With PBE0, we obtain for a neutral nitrogen-site vacancy (site 1 of 4) in monoclinic GaAl2N3 (space group C2/m, No. 12) (48-atom supercell) a calculated widest band gap in the vicinity of the Fermi level of 2.486 eV, a calculated ε(lowest unoccupied) − ε(highest occupied) of 1.242 eV, a total magnetization of the cell of 1 Bohr magnetons and a maximum local spin moment of 0.124 Bohr magnetons. Experiment gives GaAl2N3 (alloy, P63mc) a band gap of 4.87 eV (film, optical transmittance and reflectance).

Calculations on gallium incorporated on the silver sublattice in wurtz-stannite Ag2CdGeS4 (1 out of 8) with HISS yield a calculated widest band gap in the vicinity of the Fermi level of 1.854 eV and a calculated ε(lowest unoccupied) − ε(highest occupied) of 1.854 eV. Experiment gives undoped Ag2CdGeS4 (orthorhombic, Pna2_1, Pna21) a band gap of 2.32 eV.

Calculations on lead incorporated on the aluminum sublattice in tetragonal CuZn2AlTe4 (space group I-42m, No. 121) (1 out of 5) with r2SCAN+rVV10 yield a calculated widest band gap in the vicinity of the Fermi level of 1.042 eV and a calculated ε(lowest unoccupied) − ε(highest occupied) of 0.118 eV.

With r2SCAN+D3(BJ)-ATM, we obtain for tin incorporated on the gallium sublattice in orthorhombic GaAl3P2As2 (space group Cmm2, No. 35) (1 out of 4) a calculated widest band gap in the vicinity of the Fermi level of 1.478 eV and a calculated ε(lowest unoccupied) − ε(highest occupied) of 0.000 eV.

Calculations on bismuth incorporated on the strontium sublattice in orthorhombic perovskite strontium zirconium trioxide (space group Pnma, No. 62) (1 out of 8) with PBE0 yield a calculated widest band gap in the vicinity of the Fermi level of 3.023 eV, a calculated ε(lowest unoccupied) − ε(highest occupied) of 2.479 eV and a total magnetization of the cell of 1 Bohr magnetons.

With HISS, we obtain for monoclinic ordered Ge0.25Si0.75 (space group Pm, No. 6) a calculated widest band gap in the vicinity of the Fermi level of 1.031 eV and a calculated ε(lowest unoccupied) − ε(highest occupied) of 1.031 eV.

Calculations on phosphorus incorporated on the magnesium sublattice (site 1 of 2) in β-magnesium molybdate (x_P = 25%) with GW (G0W0@r2SCAN) yield a calculated widest band gap in the vicinity of the Fermi level of 2.720 eV and a calculated ε(lowest unoccupied) − ε(highest occupied) of 2.720 eV. Measurements on undoped MgMoO4 (C2/m) find a band gap of 4.97 eV (single crystal, optical absorption edge).

With M06-SX, we obtain for monoclinic WMo3S2Se6 (space group Pm, No. 6) a calculated widest band gap in the vicinity of the Fermi level of 1.531 eV and a calculated ε(lowest unoccupied) − ε(highest occupied) of 1.531 eV.

Calculations on neutral cadmium on the tellurium site (site 1 of 3) in trigonal MgCdSTe (space group P3m1, No. 156) (36-atom supercell) with HSE06 yield a calculated widest band gap in the vicinity of the Fermi level of 0.709 eV and a calculated ε(lowest unoccupied) − ε(highest occupied) of 0.553 eV.

With HSE06, we obtain for silicon incorporated on the arsenic sublattice (site 3 of 3) in orthorhombic ordered InP0.25As0.75 (space group P222_1, No. 17) (1 out of 12) a calculated widest band gap in the vicinity of the Fermi level of 0.309 eV, a calculated ε(lowest unoccupied) − ε(highest occupied) of 0.000 eV and a maximum local spin moment of 0.116 Bohr magnetons.

Calculations on neutral gallium on the chromium site in orthorhombic MgCrGaS4 (space group Imma, No. 74) (28-atom supercell) with DD-r2SCANH yield a calculated widest band gap in the vicinity of the Fermi level of 2.168 eV, a calculated ε(lowest unoccupied) − ε(highest occupied) of 2.168 eV, a total magnetization of the cell of 9 Bohr magnetons and a maximum local spin moment of 2.951 Bohr magnetons.

Calculations on Ruddlesden-Popper Ba2ZrO4 (space group I4/mmm, No. 139) with HISS yield a calculated widest band gap in the vicinity of the Fermi level of 5.419 eV and a calculated ε(lowest unoccupied) − ε(highest occupied) of 5.419 eV.

With PBEsol, we obtain for gallium incorporated on the tin sublattice (6-fold site) in orthorhombic CaSn2O4 (space group Imma, No. 74) (1 out of 8) a calculated widest band gap in the vicinity of the Fermi level of 0.911 eV and a calculated ε(lowest unoccupied) − ε(highest occupied) of 0.000 eV.

Calculations on monoclinic Ag2CdSiS3Se (space group Cm, No. 8) with HISS yield a calculated widest band gap in the vicinity of the Fermi level of 2.373 eV and a calculated ε(lowest unoccupied) − ε(highest occupied) of 2.373 eV.

With r2SCAN+rVV10, we obtain for a neutral sodium-site vacancy (site 1 of 2) in monoclinic Na2ScCrSe4 (space group P2/m, No. 10) (32-atom supercell) (remark: doubtful: the moment doesn't fit the electron count, so bands are partly filled on this k-mesh) a calculated widest band gap in the vicinity of the Fermi level of 0.896 eV and a calculated ε(lowest unoccupied) − ε(highest occupied) of 0.000 eV.

Calculations on tin incorporated on the zinc sublattice in orthorhombic CZSiS (1 out of 4) with PBEsol yield a calculated widest band gap in the vicinity of the Fermi level of 1.402 eV and a calculated ε(lowest unoccupied) − ε(highest occupied) of 1.402 eV. In experiments on undoped Cu2ZnSiS4 (orthorhombic, wurtzite-derived, Pmn21), the band gap is 3.04 eV.

With r2SCANh, we obtain for a neutral Cd-on-Mg antisite in MgCdO2 (space group Pmmn) (32-atom cell) a calculated widest band gap in the vicinity of the Fermi level of 1.847 eV and a calculated ε(lowest unoccupied) − ε(highest occupied) of 1.847 eV.

Calculations on monoclinic In5GaP6 (space group C2, No. 5) with DD-RSH-CAM yield a calculated widest band gap in the vicinity of the Fermi level of 1.546 eV and a calculated ε(lowest unoccupied) − ε(highest occupied) of 1.546 eV.

Calculations on phosphorus incorporated on the tellurium sublattice (next to 2 Bi, 3 K and 1 Sc) in monoclinic K2ScBiTe4 (space group P2/m, No. 10) (1 out of 16) with HSE06 yield a calculated widest band gap in the vicinity of the Fermi level of 2.073 eV and a calculated ε(lowest unoccupied) − ε(highest occupied) of 0.000 eV.

Calculations on trigonal HfVBr6 (space group P-31m, No. 162) with HSE06+D3(BJ) yield a calculated widest band gap in the vicinity of the Fermi level of 2.276 eV, a calculated ε(lowest unoccupied) − ε(highest occupied) of 2.276 eV and a maximum local spin moment of 2.590 Bohr magnetons.

With PBEsol, we obtain for Rb2KCu3As2 (space group R-3m) a calculated widest band gap in the vicinity of the Fermi level of 1.330 eV and a calculated ε(lowest unoccupied) − ε(highest occupied) of 1.330 eV.

With BEEF-vdW, we obtain for arsenic incorporated on the niobium sublattice in tetragonal LaNbO4 (lanthanum orthoniobate) (space group I4_1/a, No. 88) (x_As = 25%) a calculated widest band gap in the vicinity of the Fermi level of 4.262 eV and a calculated ε(lowest unoccupied) − ε(highest occupied) of 4.262 eV. In experiments on LaNbO4 (C2/c), the optical gap is 4.35 eV (from a fit that allows for excitons, at an unstated temperature, by diffuse reflectance, on a powder).

Calculations on rock-salt PbTe (space group Fm-3m) with HSE06 yield a calculated widest band gap in the vicinity of the Fermi level of 1.149 eV and a calculated ε(lowest unoccupied) − ε(highest occupied) of 1.149 eV. As measured, it has a band gap of 0.3 eV (298 K).

With mTASK, we obtain for tellurium incorporated on the magnesium sublattice in tetragonal MgC2 (magnesium dicarbide) (space group P4_2/mnm, No. 136) (x_Te = 6.25%) a calculated widest band gap in the vicinity of the Fermi level of 1.739 eV and a calculated ε(lowest unoccupied) − ε(highest occupied) of 1.739 eV.

With HSE06, we obtain for Ruddlesden-Popper dibarium stannate a calculated widest band gap in the vicinity of the Fermi level of 4.370 eV and a calculated ε(lowest unoccupied) − ε(highest occupied) of 4.370 eV.

With HSE06, we obtain for tetragonal ReSSe (space group I-4m2, No. 119) a calculated widest band gap in the vicinity of the Fermi level of 1.028 eV and a calculated ε(lowest unoccupied) − ε(highest occupied) of 1.028 eV. Measurements on ReSSe (alloy, P-1) find an optical gap of 1.39 eV (exciton peak in optical absorption).

With HSE06, we obtain for a neutral Mg-on-Hf antisite in Mg2HfO4 (space group I41/amd) (28-atom cell) a calculated widest band gap in the vicinity of the Fermi level of 4.165 eV, a calculated ε(lowest unoccupied) − ε(highest occupied) of 1.035 eV, a total magnetization of the cell of 2 Bohr magnetons and a maximum local spin moment of 0.397 Bohr magnetons.

Calculations on a neutral Mg vacancy (site 3 of 3) in SrMg3SnN4 (space group Cm) (27-atom cell) with M08-HX (remark: doubtful) yield a calculated widest band gap in the vicinity of the Fermi level of 1.760 eV.

Calculations on lithium incorporated on the silver sublattice in β-silver aluminium oxide (1 out of 8) with DSH yield a calculated widest band gap in the vicinity of the Fermi level of 3.930 eV and a calculated ε(lowest unoccupied) − ε(highest occupied) of 3.930 eV. Measurements on undoped AgAlO2 (orthorhombic β, Pna21) find a band gap of 2.95 eV.

With HSE06, we obtain for neutral interstitial lithium in rhombohedral NaAcTe2 (space group R-3m, No. 166) (28-atom supercell) a calculated widest band gap in the vicinity of the Fermi level of 2.056 eV and a maximum local spin moment of 0.090 Bohr magnetons.

Calculations on Pb substituting for Si in stishovite (SiO2) (space group P42/mnm) (1 in 16) with GW (G0W0@r2SCAN) yield a calculated widest band gap in the vicinity of the Fermi level of 5.775 eV and a calculated ε(lowest unoccupied) − ε(highest occupied) of 5.775 eV. Measurements on undoped SiO2 (P42/mnm) find an optical gap of 8.75 eV (single crystal, 290 K, optical absorption threshold).

With HISS, we obtain for rhombohedral NaIn2BiI6 (space group R3, No. 146) a calculated widest band gap in the vicinity of the Fermi level of 2.787 eV, a calculated ε(lowest unoccupied) − ε(highest occupied) of 2.787 eV, a Voigt–Reuss–Hill shear modulus of 3.09 GPa, a polycrystalline Young's modulus (Hill) of 8.55 GPa, an elastic constant C11 of 18.20 GPa and an elastic constant C12 of 13.75 GPa.